Simulation summary

PdPt2TiSi4 [Pm], -3% biaxial strain in the (001) plane by r2SCAN meta-GGA -> volume 14.7 Å³ per atom
C15 Cr2Zr [Fd-3m] by PET-OMat-S (machine-learned potential) -> volume 15.1 Å³ per atom [experiment: volume = 15.65 Å³/atom (diffraction)]
As2S3 [R-3m] by GW (G0W0@PBE) -> calculated smallest direct gap 0.972 eV [experiment: As2S3 (phase not stated): smallest direct gap = 2.9 eV (single crystal, optical absorption and reflectivity)]
CoZnMn2Ge2 [P-6m2] by PET-OMat-S (machine-learned potential) -> volume 13.4 Å³ per atom
ZnSrF4 [P4/mmm] by DFT (PBEsol) -> volume 13.0 Å³ per atom [experiment: ZnSrF4 (I41/a): volume = 14.42 Å³/atom (diffraction)]
wurtzite LiBr by vdW-DF-cx -> lowest optical phonon at the zone centre (negative if imaginary) 42.38 cm⁻¹
3R-InSe, at 1.5 GPa by vdW-DF2 -> lowest optical phonon at the zone centre (negative if imaginary) 36.49 cm⁻¹
PtCo2Fe3 [P4/mmm] by DFT-LDA (remark: doubtful: it includes the strain energy of another functional's geometry) -> energy of formation 0.02 eV per atom
Sb2Te3 [R-3m], at 6 GPa by PBE+D3 -> lowest optical phonon at the zone centre (negative if imaginary) 68.65 cm⁻¹
GaIn3Se3S [P3m1], +0.8% biaxial strain in the (0001) plane by PET-OMAD-S+D3(BJ) (machine-learned potential) -> energy relative to the unstrained cell 0.906 meV/atom, mean in-plane stress, positive in tension 0.711 GPa
In6Se5S, two-dimensional (2D) nanosheet, -1% uniaxial strain along a shortest lattice vector by DFT (PBEsol) -> calculated band gap 1.73 eV
Ga3NPAs [P3m1] by revTPSS -> density of states within about 0.2 eV of the Fermi level 0.083 states/eV per atom
CuMg2 [P6222] by DFT (PBEsol) -> density 3.520 g/cm³, mean distance to the nearest neighbour 2.673 Å, lattice constant a 5.218 Å, lattice constant c 13.46 Å, mean distance from the Cu site to its 10 nearest neighbours 2.686 Å
AlGa3O6 [R3] by DFT (PBE) -> lowest optical phonon at the zone centre (negative if imaginary) 156.3 cm⁻¹, mean electronic relative permittivity 4.127, long-wavelength refractive index (mean over directions) 2.031, birefringence (extraordinary less ordinary index) -0.026
ordered In0.5Ga0.5N [P3m1], +1% biaxial strain in the (10-10) plane by GFN1-xTB (tight binding) -> energy relative to the unstrained cell 1.475 meV/atom, mean in-plane stress, positive in tension 1.559 GPa
Ga4TeSeS2 [P3m1] by PBE+D3(BJ) -> bulk modulus 31 GPa
cubic SnTe by DFT (PBEsol) -> volume 30.9 Å³ per atom [experiment: volume = 31.55 Å³/atom (diffraction)]
Zn2LiO3 [C2/c], -2.4% uniaxial strain along [010], other dimensions held by r2SCAN meta-GGA -> calculated band gap 0.00 eV
Sc3InO6 [R3] by WC -> calculated smallest direct gap 3.932 eV
GaBP2 [R3m] by PBEsol+D3(BJ) -> bulk modulus 116 GPa
Na3PaF8 [I4/mmm], +2.4% uniaxial strain along [001] by r2SCAN meta-GGA -> volume 13.5 Å³ per atom [experiment: unstrained Na3PaF8 (I4/mmm): volume = 13.38 Å³/atom (100 K, diffraction)]
Sc3In2N5 [C2/m], +1% uniaxial strain along [001] by DFT (PBEsol) -> lattice constant a 10.66 Å, lattice constant b 3.215 Å, lattice constant c 7.912 Å, density 6.099 g/cm³, mean distance to the nearest neighbour 2.239 Å, shortest distance from Sc to its first shell of neighbours 2.206 Å
PbCa3F8 [P4/mmm], +1.8% shear strain between [110] and [001] by PET-MAD-S 1.6 (machine-learned potential) -> energy relative to the unstrained cell 0.463 meV/atom, shear stress 0.558 GPa
SnTiBa2O6 [Fm-3m], at 8 GPa by PET-OMat-S (machine-learned potential) -> volume 13.2 Å³ per atom